Within PET-OMat-S (machine-learned potential), Ag [Fm-3m] is found to have a volume of 17.9 Å³/atom. Experimentally, it has a volume of 17.06 Å³/atom (diffraction).
A neutral Nb vacancy (site 4 of 4) in Ta2Nb4AsP5 [Cm] (36-atom cell, from the pure elements) was studied in PBEsol (remark: doubtful), where its defect formation enthalpy ΔH<sub>f</sub> equals 4.19 eV.
A W<sub>Ta</sub> center in Ge<sub>6</sub>NbTa<sub>2</sub> [C222] (site fraction 1/8) was studied in PBE, where its mean density of states in a window of roughly ±0.4 eV centred on E<sub>F</sub> equals 0.350 states/eV per atom.
Cu2Bi2Al2S3Cl8 [P63/m] was studied in PBE+D3(BJ), where its conduction-band effective mass equals 0.51 m_e.
FeMnNiPd [P4mm] was studied in PW91, where its mean density of states in a window of roughly ±0.2 eV centred on E<sub>F</sub> equals 0.647 states/eV per atom, its avg. Fermi velocity v<sub>F</sub> equals 3.778 10⁵ m/s, its spin polarisation in the vicinity of the Fermi level equals -53.16 % and its highest spin moment of any atom equals 3.665 μB.
MgSe<sub>8</sub>Y<sub>4</sub>Zn [F-43m] was studied in r2SCAN, where its orientationally averaged effective hole mass (harmonic average) equals 0.476 m_e.
Within PBEsol, an As<sub>Si</sub> center in GeMn<sub>4</sub>Si<sub>3</sub> [R3] (16.7% As substitution) (remark: doubtful: the average over energy may be far from the value at the Fermi level itself, and can even change the other way) is found to have a spin polarisation in the vicinity of the Fermi level of -21.33 %.
MgCdZn2O4 [Cm] was studied in PBE+D3(BJ), where its orientationally averaged effective hole mass (harmonic average) equals 0.563 m_e.
A neutral Ti vacancy in ZrTiS4 [P-3m1] (24-atom cell, from the pure elements) was studied in vdW-DF-C09, where its defect formation enthalpy ΔH<sub>f</sub> equals 7.50 eV.
Ag<sub>2</sub>Al<sub>3</sub>Ni [P4/mmm] was studied in PBE, where its elastic stiffness c33 equals 108.9 GPa, its elastic stiffness c44 equals 32.15 GPa, its Poisson's ratio from the Hill-averaged bulk and shear moduli equals 0.373, its aggregate compressional wave velocity V<sub>P</sub> equals 4.710 km/s, its v<sub>t</sub> (polycrystal) equals 2.119 km/s and its Θ<sub>D</sub> (elastic) equals 287.9 K.
L10 AuPd(110) surface (film thickness 12.0 Å) was studied in PBE (remark: doubtful: it includes the strain energy of another functional's geometry), where its surface energy σ equals 1.21 J m-2.
Fe<sub>4</sub>Ni(010) surface [Fmmm] (film thickness 6.0 Å) was studied in PBE, where its mean density of states in a window of roughly ±0.2 eV centred on E<sub>F</sub> equals 0.949 states/eV per atom, its spin polarisation in the vicinity of the Fermi level equals -57.33 % and its highest spin moment of any atom equals 2.858 μB.
Within r2SCAN0, Hg substituting for Ga in InGaZnO4 [R3m] (1 in 4) (remark: doubtful) is found to have a computed widest gap in the density of states around E<sub>F</sub> of 1.994 eV and a total magnetic moment per cell of 1 μB. Experiment gives undoped InGaZnO4 (R-3m) a band gap of 3.5 eV (single crystal).
A 2D form of zinc(II) chloride (ZnCl<sub>2</sub>) [R-3m] (2-layer stack) was studied in HSE06@PBE, where its computed band gap equals 5.88 eV.
A 2D form of Bi<sub>2</sub>BrI<sub>5</sub> [Cm] (4-layer stack) was studied in HSE06 (remark: doubtful), where its ionization energy equals 7.10 eV.
A neutral Zr<sub>i</sub> center in FeZr<sub>2</sub> [I4/mcm] (24-atom host supercell, Zr-rich regime) was studied in SevenNet-0 (machine-learned potential), where its defect formation enthalpy ΔH<sub>f</sub> equals 3.60 eV.
AlIn<sub>2</sub>N<sub>6</sub>Sc<sub>3</sub>(100) surface [C2/m] (film thickness 6.8 Å) was studied in PBE, where its ionization energy equals 3.80 eV.
As<sub>4</sub>Br<sub>3</sub>ClS<sub>2</sub>Se<sub>2</sub> [Pm] was studied in HSE06@PBE, where its computed band gap equals 1.87 eV.
Ti2Ni2PtSi [P21/m] was studied in PBE, where its mean bond length at the Pt site for 9-fold coordination equals 2.615 Å.
Within PBE+D3(BJ), CdCl<sub>8</sub>Mg<sub>2</sub>Zn [P-1] is found to have a volume of 22.8 Å³/atom.
Pb substituting for Bi in demicheleite-(Br) (BiSBr) [Pnma] (1 in 8) was studied in PBE+D3(BJ), where its lattice parameter a equals 8.211 Å, its b equals 4.075 Å, its c lattice constant equals 9.581 Å, its average distance from the dopant site to its 5 nearest neighbors equals 2.906 Å and its atomic volume change ΔΩ/Ω<sub>0</sub> equals -0.327 %.
CdClS<sub>2</sub>Sb [Pnma] was studied in PBE+D3, where its computed minimum direct band gap equals 1.673 eV.
Within PBEsol, a Cd<sub>Ga</sub> center (site 3 of 3) in Al<sub>4</sub>Ga<sub>3</sub>P<sub>7</sub> [R3m] (site fraction 1/9) is found to have a computed widest gap in the density of states around E<sub>F</sub> of 1.114 eV and a computed energy gap between occupied and unoccupied states of 0.000 eV.
Within PBEsol, Ga substituting for Sn in stannite Cu2CdSnSe4 [I-42m] (1 in 4) is found to have a substitution energy E<sub>sub</sub> of -0.48 eV.